First-principles data

* TlRuOCl4 (C2/m, monoclinic): rVV10 volume 21.7 Å³/atom
* CrLi2NaO4 (I-42m, tetragonal), (100) facet, film 7.5 angstroms in thickness: HISS net moment 0.12 μB/atom
* AlGa7Se7S (P3m1, trigonal), neutral antisite Ga on the Se sublattice (site 6 of 7), periodic cell with 48 atoms: rVV10 (remark: doubtful: the moment doesn't fit the electron count, so bands are partly filled on this k-mesh) net spin moment of the cell 0.625 μB, largest spin moment on one atom 0.085 μB
* HgLiFrS2 (I-4m2, tetragonal): DFT (r2SCAN) energy of formation -1.03 eV/atom
* PdCo5 (P-3m1, trigonal), (10-10) facet, film 4.4 angstroms in thickness: DFT (LDA) density of states within about 0.2 eV of the Fermi level 1.184 states/eV per atom, spin polarisation near the Fermi level -73.27 %, largest spin moment on one atom 1.918 μB
* SnPb4SSe4 (I4/m, tetragonal), (100) facet, film 9.5 angstroms in thickness: DFT-PBEsol electron affinity 3.81 eV
* tetragonal TiSrO3, Ti-site Mn, 1/8 substitution: HSEsol calculated widest gap near the Fermi level 2.713 eV, calculated gap between filled and empty levels 2.713 eV, net spin moment of the cell 3 μB, largest spin moment on one atom 2.876 μB; vs measured: undoped TiSrO3 (perovskite, I4/mcm): band gap = 3.26 eV (single crystal, 3 K, optical absorption)
* La2Mg (Cmcm, orthorhombic): HSE12s calculated band gap 0.00 eV